Computed values

crystal  space group  case  experimental value  method  remark  result
trigonal Al<sub>2</sub>PAs  P3m1, no. 156  neutral As vacancy defect, (0001) biaxial strain ε = +1.2%, 36-atom cell, relative to the pure elements  -  DFT-PBE  -  formation energy 4.03 eV
α-NaFeO2-type BiKS<sub>2</sub>  -  neutral S vacancy defect, periodic cell with 28 atoms  undoped BiKS2 (R-3m): band gap = 1.55 eV (powder, diffuse reflectance)  HSE06@PBE  -  calculated widest gap near the Fermi level 1.677 eV; calculated gap between filled and empty levels 1.677 eV
Na2Bi2SO3  Imm2  -  -  MACE-MPA-0 (machine-learned potential)  doubtful: the cell and its end members may not have kept one structure  energy of mixing from NaBiS2 and NaBiO2 in the I41/amd structure 58.52 meV/atom
monoclinic NiCoB<sub>2</sub>  P2<sub>1</sub>/m, no. 11  (100) face, 11.1 Å thin film  -  DFT (LDA)  -  density of states within about 0.2 eV of the Fermi level 0.591 states/eV per atom
wurtzite GaP  -  -  GaP (P63mc): band gap = 2.19 eV (nanostructure, film, 10 K, photoluminescence excitation)  DFT-HSE06  -  calculated widest gap near the Fermi level 2.191 eV; calculated gap between filled and empty levels 2.191 eV
trigonal MgBeO<sub>2</sub>  P3m1, no. 156  (11-20) face, 9.1 Å thin film  -  DFT-r2SCAN  doubtful: it includes the strain energy of another functional's geometry  surface energy 0.71 J/m2
MoTe2  -  sheet  -  DFT (LDA)  -  calculated widest gap near the Fermi level 1.161 eV; calculated gap between filled and empty levels 1.161 eV
hexagonal VNb<sub>3</sub>C<sub>2</sub>N<sub>2</sub>  P-6m2, no. 187  (11-20) face, 5.4 Å thin film  -  DFT-PBE  -  surface energy 1.54 J/m2
WGeSi  Cmmm  (010) surface, 12.1 Å film  -  DFT-r2SCAN  doubtful: it includes the strain energy of another functional's geometry  surface energy 1.92 J/m2
TaS<sub>2</sub>  -  neutral S on the Ta site in a sheet, 36-atom cell, S-rich growth conditions  -  DFT-PBE  doubtful: it includes the strain energy of another functional's geometry  formation energy 1.29 eV
monoclinic ReMoS<sub>4</sub>  C2/m, no. 12  two-dimensional crystal, 1-layer  -  PET-OMat-S (machine-learned potential)  doubtful: it includes the strain energy of another functional's geometry  formation energy -0.63 eV/atom
rhombohedral MoW<sub>5</sub>NbTa  R3m, no. 160  -  -  optB88-vdW  -  density of states within about 0.4 eV of the Fermi level 0.456 states/eV per atom
orthorhombic CoMn<sub>2</sub>O<sub>3</sub>  Immm, no. 71  (001) face, 17.8 Å thin film  -  DFT-PBEsol  -  magnetic moment 1.93 μB/atom
C40 TaSi2  P6422  (0001) surface, 11.0 Å film  -  DFT (LDA)  -  density of states within about 0.2 eV of the Fermi level 0.736 states/eV per atom
hexagonal MoN  P6<sub>3</sub>/mmc, no. 194  S-on-N substitution, 1 in every 16 substituted  -  PET-MAD-S 1.6 (machine-learned potential)  -  substitution energy 1.46 eV
tetragonal VTiO<sub>4</sub>  P-42<sub>1</sub>m, no. 113  (100) face, 9.1 Å thin film  -  DFT-r2SCAN  -  largest spin moment on one atom 1.167 μB